Ag12Zn12In11RuSe36 (space group Cm)
functional: r2SCAN+rVV10
cell volume per atom: 25.5 Å³/atom

CsMgBr3 (space group P63/mmc), (10-10) surface
functional: r2SCAN+rVV10
ionization potential: 6.03 eV

AlHf3N2 (space group No. 194)
functional: PBEsol
density: 11.65 g/cc
signed distance to the hull of all other phases (positive above): 15 meV per atom
N(EF): 0.35 per eV per atom

NaTlO (space group No. 12)
functional: optB86b-vdW
density: 7.08 g/cc
signed distance to the hull of all other phases (positive above): -19 meV per atom

Nb3Se2 (space group I4/mmm)
functional: r2SCAN+D4
sliding energy barrier: 4.02 meV Å⁻²
interlayer slip barrier (harder-to-shear interface if there are two): 4.02 meV Å⁻²

Ag2P3O9(10-11) (space group No. 193)
functional: r2SCAN
surface energy: 0.46 J/m2

Ba7Ti6O19 (space group No. 12)
functional: r2SCAN
formation energy per atom: -3.35 eV per atom

Ba4TbO(BO3)3 (space group No. 8)
functional: r2SCAN, of the electrons alone, at long wavelengths
optical anisotropy Δn: 0.053
real part of the refractive index: 1.764

Au2HfAl (space group Fm-3m)
functional: r2SCAN
cell volume per atom: 17.8 Å³/atom

Mg2Hg2Te3Se (space group C2)
functional: r2SCAN+rVV10
modulus of rigidity: 13 GPa
elastic modulus (E): 36 GPa

ZrMoO4(111) (space group No. 13)
functional: r2SCAN+U+rVV10
surface energy: 1.56 J/m2

SrNi3Ge2 (space group No. 194)
functional: r2SCAN
calculated band-gap energy: 0.00 eV

BiAuTe (space group C2/m)
functional: r2SCAN+rVV10
K0: 32 GPa

BaB2S4 (space group No. 9)
functional: r2SCAN+rVV10
formation energy per atom: -1.17 eV per atom

IrGe (space group No. 62)
functional: r2SCAN
cell volume per atom: 15.7 Å³/atom
measured: volume = 15.37 Å³/atom (diffraction)

Ni2MnGa(100) (space group No. 139)
functional: r2SCAN
surface energy: 1.92 J/m2